Computed values

Y-Pt-Ga compound Y3PtGa3 (C2/m, No. 12) | r²SCAN | permittivity at 633 nm (ε1): -1.3 | permittivity at 633 nm (ε2): 13
FeNi2 (Cmcm) | r²SCAN | mean Bader basin volume (Fe): 10.4 Å³ | mean Bader basin volume (Ni): 11.3 Å³
Sn3SeS3 (P2_1/m, No. 11) | r²SCAN+rVV10 | states at Fermi level with spin-orbit coupling: 0.02 per eV per atom
Cr-Fe-Ir compound CrFe2Ir (I4/mmm, No. 139) | r²SCAN | field gradient Vzz (Cr): 1.78 ×10²¹ V/m² | field gradient's asymmetry (Cr): 0.00 | quadrupole coupling size (Cr): 6.44 MHz | highest NQR line (Cr): 3.22 MHz | field gradient Vzz (Fe): 1.88 ×10²¹ V/m² | field gradient's asymmetry (Fe): 0.00
La2PSe (R-3m, No. 166) | r²SCAN+rVV10 | states at the Fermi level: 0.39 per eV per atom
Ca-Pt-Sn compound Ca8PtSn2 (C2/m, No. 12) | r²SCAN | volume: 30.9 Å³ per atom
Ca3NiPt8 (R-3m) | r²SCAN | absorption of a small sphere in water (400 to 700 nm): 19 μm²/μm³ | absorption of a small sphere in water (700 to 1350 nm): 4.0 μm²/μm³
TaVAl2 (I4/mmm) | r²SCAN | field gradient Vzz (Ta): 12.7 ×10²¹ V/m² | field gradient's asymmetry (Ta): 0.00 | quadrupole coupling size (Ta): 975 MHz | highest NQR line (Ta): 209 MHz | field gradient Vzz (V): 4.74 ×10²¹ V/m² | field gradient's asymmetry (V): 0.00
TlSe-type InGaSe2 | r²SCAN+rVV10 | interband ε2 (3 eV): 9.1 | interband ε2 (5 eV): 13
YPS (Pnma, No. 62) | r²SCAN shifted to the HSE06 gap | onset of direct absorption at 1 per μm: 7.62 eV | calculated onset above band gap: 0.59 eV | onset of direct absorption at 10 per μm: 8.03 eV | direct absorption at 589 nm: 0.00 per μm | efficiency of an ideal solar cell 0.5 μm thick by direct absorption: 0.0 %
NaCa2AcO4 (sodium calcium actinium oxide) (I4/mmm, No. 139) | HSE06 | calculated band gap: 4.41 eV
C24H24CuN6O14S2 (P-1) | r²SCAN+rVV10 | quadrupole coupling size (S): 28.6 MHz | highest NQR line (S): 15.9 MHz
W-Ni-Sn compound WNi12Sn3 (P4/mmm, No. 123), 119Sn nuclear gamma resonance (NGR) spectrum | r²SCAN | mean isomer shift against CaSnO3 or SnO2: 1.36 mm/s
Ti2BiS (titanium bismuth sulfide) (R3m, No. 160) | r²SCAN | states at the Fermi level per eV per atom of its element (Ti 3d): 1.31 | states at the Fermi level per eV per atom of its element (Bi 6s): 0.028 | states at the Fermi level per eV per atom of its element (Bi 6p): 0.16 | states at the Fermi level per eV per atom of its element (S 3p): 0.049
Sr3Ni2Zn2P4 (strontium nickel zinc phosphide) (P-3m1, No. 164) | r²SCAN | formation energy: -0.89 eV per atom
BaCa6O(PO4)4 (R-3m, No. 166) | r²SCAN | elastic constant (C11): 176 GPa | elastic constant (C12): 74.2 GPa | elastic constant (C13): 58.1 GPa | elastic constant (C33): 162 GPa | elastic constant (C44): 52.3 GPa | elastic constant (C14): -14.2 GPa
C6H14N4S2 (P-1, No. 2) | r²SCAN+rVV10 | volume: 9.9 Å³ per atom; vs experiment: volume 10.35 Å³/atom (123 K, diffraction)
PdPt2Al2 (P4/mbm) | r²SCAN | interband ε2 (3 eV): 9.5 | interband ε2 (5 eV): 6.6
Pr-Ni-Pb compound Pr5NiPb3 (P6_3/mcm, No. 193) | r²SCAN | nearest neighbours (Pr–Ni): 2.88 Å | nearest neighbours (Pr–Pb): 3.31 Å
SrNi2Cu (R3m) | r²SCAN | reflectance (450 nm): 53 % | reflectance (550 nm): 54 % | reflectance (633 nm): 53 % | reflectance (650 nm): 53 %
Sr2PdHfO6 (P21/c) | r²SCAN | bulk over shear modulus: 2.02 | longitudinal sound speed: 6.32 km/s | transverse sound speed: 3.45 km/s | mean sound speed: 3.85 km/s | Debye temperature: 490 K | minimum lattice thermal conductivity: 1.3 W/(m K)
Gd2Ni12As7 (gadolinium nickel arsenide) (P-6, No. 174) | r²SCAN | states at the Fermi level per eV per atom of its element (Gd 5d): 0.46 | states at the Fermi level per eV per atom of its element (Gd 4f): 0.029 | states at the Fermi level per eV per atom of its element (Ni 3d): 0.59 | states at the Fermi level per eV per atom of its element (As 4s): 0.023 | states at the Fermi level per eV per atom of its element (As 4p): 0.29
C16H14O2 (P2_12_12, No. 18) | r²SCAN+rVV10 | field gradient Vzz (O): -17.7 ×10²¹ V/m² | field gradient's asymmetry (O): 0.27 | quadrupole coupling size (O): 10.9 MHz | highest NQR line (O): 3.24 MHz
Ca2LaYS4 (calcium lanthanum yttrium sulfide) (P2/m, No. 10) | r²SCAN | elastic constant (C46): 20.7 GPa
Fe-Rh-Pt compound FeRh2Pt (I-4m2, No. 119) | r²SCAN | reflectance (450 nm): 71 % | reflectance (550 nm): 72 % | reflectance (633 nm): 73 % | reflectance (650 nm): 73 %
Ca2MnIrO6 (calcium manganese iridium oxide) (P2_1/m, No. 11) | r²SCAN+U | electron mass (at 6° from [10−1]): 1.1 m_e | electron mass (along b): 3.2 m_e | electron mass (at 3° from [101]): 5.9 m_e
In2GeTe (I-42d, No. 122) | r²SCAN+rVV10 | mean Bader basin volume (In): 26.8 Å³ | mean Bader basin volume (Ge): 30.6 Å³ | mean Bader basin volume (Te): 44.5 Å³
Na2InGaTe4 (I-4) | r²SCAN+rVV10 shifted to the HSE06 gap | refractive index at long wavelengths: 2.49 | electronic permittivity: 6.21 | refractive index at 589 nm: 2.80 | birefringence at long wavelengths: 0.089 | birefringence at 589 nm: 0.025 | onset of direct absorption at 1 per μm: 2.37 eV
Cs3Bi5Cu2S10 (cesium bismuth copper sulfide) (Pnnm, No. 58) | r²SCAN+rVV10 | gap slope with pressure: 33.3 meV/GPa | calculated gap slope with log volume: -1.13 eV | hydrostatic bulk modulus: 33.9 GPa
Cu2ScTe3 (copper scandium telluride) (C2/m, No. 12) | r²SCAN+rVV10 | states at Fermi level with spin-orbit coupling: 0.38 per eV per atom
NaUBrCl4 (C2/m, No. 12) | HSE06 | sizes of the largest moments within atomic spheres (U): 1.86 μB
Sc2AsO2 (I4/mmm, No. 139) | r²SCAN | colour CIELAB (L*): 59 | colour CIELAB (a*): 46 | colour CIELAB (b*): 10 | colour CIELAB (C*): 47